formula  symmetry  case  experimental value  method  remark  calculated energy gap [eV]
CuBr  P6₃mc  on the lattice of CuCl  unstrained CuBr (zinc blende, F-43m): band gap 3.05 eV (298 K)  hybrid DFT (HSE06)  -  2.41
ordered WSe₁.₅Te₀.₅  P3̄m1  P-3m1 order with 20% unlike pairs  -  HSE06@PBE  -  0.89
cubic CdTe  -  -0.5% uniaxial strain along [111]  unstrained CdTe (zinc blende, F-43m): band gap 1.5 eV  B3LYP  -  1.89
MgGeP₂  Pna2₁  -  MgGeP2 (sphalerite, F-43m): band gap 2.0 eV  HSE06@PBE  -  2.10
Cd₃SSe₂  Immm  -  -  hybrid DFT (HSE06)  -  0.44
ordered SnSi₁.₅Ge₀.₅C₂  P3m1  -0.75% biaxial strain in the (0001) plane  -  DFT (LDA)  -  0.00
ordered Mg₀.₂₅Cd₀.₅Zn₀.₂₅Te  Cm  -  -  HSE06@PBE  -  1.84
3C-SiC  F-43m  +1% biaxial strain in the (001) plane  unstrained SiC (3C, F-43m): band gap 2.36 eV (300 K)  PBE+D3(BJ)  -  1.19
Te-I  -  -1% uniaxial strain along [11-20]  unstrained Te (P3221): band gap 0.33 eV  DFT (r2SCAN)  doubtful: the gap is so narrow that the bands may be crossed or inverted  0.09
ordered In₀.₅Al₀.₅N  P3m1  -1.5% biaxial strain in the (0001) plane  In0.5Al0.5N (alloy, wurtzite, P63mc): optical gap 2.56 eV (film, sputtered on sapphire, degenerate n-type 10^20-10^21 cm-3, Burstein-Moss shifted)  HSE06@PBE  -  2.10
Ga₂AlAs₂Sb  Cm  -  -  DFT (LDA)  -  0.23
Y₂ScAlO₆  P6̄m2  -  -  DFT (r2SCAN)  -  3.64
CuBiAsCl  P3m1  -  -  HSEsol  -  1.28
ordered CaMg₀.₅Zn₁.₅O₃  R3  -3% biaxial strain in the (0001) plane, other dimensions held  -  HSE06@PBE  -  3.53
MgZn3O4  Cc  -3% biaxial strain in the (001) plane  MgZn3O4 (alloy, P63mc): band gap 3.83 eV (film, optical absorption)  DFT-PBEsol  -  1.24
ScAlN2  C2/m  +2% biaxial strain in the (001) plane  -  DFT (LDA)  -  0.58
GeHf₂N₄  Pm  -  -  optB88-vdW  -  1.19
TiCrTe₂  P3̄m1  -  -  DFT-PBEsol  -  0.00
HfZrN  Pm  -  -  WC  -  0.00
ordered In₀.₅Ga₀.₅AlO₃  R3  at 2.5 GPa  -  WC  -  3.07
nordenskiöldine (CaB₂SnO₆)  -  -  -  HSEsol  -  5.36
cinnabar HgTe  -  -  HgTe (phase not stated): band gap 0.0 eV (zero-gap material)  HSE06@PBE  -  1.00
ordered Sr₀.₅Ca₀.₅ZrO₃  I4̄2m  +1% uniaxial strain along [001]  -  DFT (LDA)  -  3.65
Mg2GaAl3O8  C2/m  -  -  DFT (LDA)  -  3.62